InSbS$_3$ (C2/m), two-dimensional crystal, thickness of 2 layers
functional: rVV10
m$_e$*: 0.62 m0

Sc$_3$Ru$_2$Pt (P4/mmm)
functional: r²SCAN
ΔE$_f$: -0.91 eV atom⁻¹

Ba$_5$As$_3$ (P6$_3$/mcm)
functional: PET-MAD-S 1.6 (machine-learned potential)
V/N: 38.0 A^3/atom

Mg2NH (Fd-3m)
functional: PET-MAD-S 1.6 (machine-learned potential)
V/N: 11.0 A^3/atom

Ti$_{10}$AlGa (C2/m)
functional: rSCAN
DOS near E$_F$ (about ±0.4 eV): 1.188 states/eV per atom

In2S3 (I41/amd), Ge substituting for In (site 1 of 3), 1 in 16
functional: r²SCAN+D3(BJ)
energy of substitution: 1.94 eV

dolomite-type SrMgC$_2$O$_6$
functional: TASK
calculated maximum bandgap in the neighbourhood of the Fermi energy: 6.619 eV
calculated gap between the highest occupied and lowest unoccupied levels: 6.619 eV

CdZn4O5 (I-4), (100) surface, 14.7 Å film
functional: optPBE-vdW
IP: 6.08 eV

Mo2Re2S5Te3 (Pm), Cl substituting for S (site 4 of 5), 1 in 10
functional: HSE06
remark: doubtful: it includes the strain energy of another functional's geometry
energy of substitution: 0.74 eV

K$_2$HTiF$_7$ (P2$_1$/m), substitutional vanadium impurity at the Ti site, 1/4 substitution
functional: r²SCAN+D3(BJ)
remark: doubtful: it relaxed to a cell whose proportions differ from the given one's by over 8%
energy of substitution: 2.74 eV

ZrTi$_3$PdAu (I4/mmm)
functional: r²SCAN
transverse elastic wave velocity in the polycrystal: 2.077 km/s
Debye characteristic temperature from elastic data: 268.5 K

ScAgZnAl (F-43m), (110) surface, 9.1 Å film
functional: GGA-PBEsol
DOS near E$_F$ (about ±0.2 eV): 0.476 states/eV per atom

demicheleite-(Cl) (bismuth sulfochloride)
functional: r²SCAN+D3(BJ)
lattice parameter along the a axis: 7.808 Å
lattice constant b: 3.989 Å
lattice constant c: 9.921 Å
theoretical density: 5.944 g cm⁻³
average distance from each atom to its closest neighbor: 2.712 Å
avg. distance from S to its 3 NNs: 2.679 Å
observed: a = 7.7, b = 4, c = 9.87 Å (diffraction, on the paper's own axes), density = 6.04 g/cm³ (298 K, X-ray)

Ga2BAs2Sb (Cm), C substituting for B, 1 in 5
functional: r²SCAN
lattice parameter along the a axis: 6.810 Å
lattice constant b: 11.60 Å
lattice constant c: 3.924 Å
average distance from the dopant site to its 4 nearest neighbors: 2.190 Å
volumetric strain based on volume per atom: 0.022 %

Pd$_2$Au$_2$Al (I4/mmm), substitutional Sn impurity at the Al site (Sn$_\text{Al}$), 1/5 substitution
functional: r²SCAN
lattice parameter along the a axis: 3.006 Å
lattice constant c: 17.62 Å
average distance from the dopant site to its 8 nearest neighbors: 2.664 Å
volumetric strain based on volume per atom: 2.049 %

IrSn$_4$(100) slab (P4/nbm), film 6.3 angstroms in thickness
functional: HSE06
DOS near E$_F$ (about ±0.2 eV): 0.461 states/eV per atom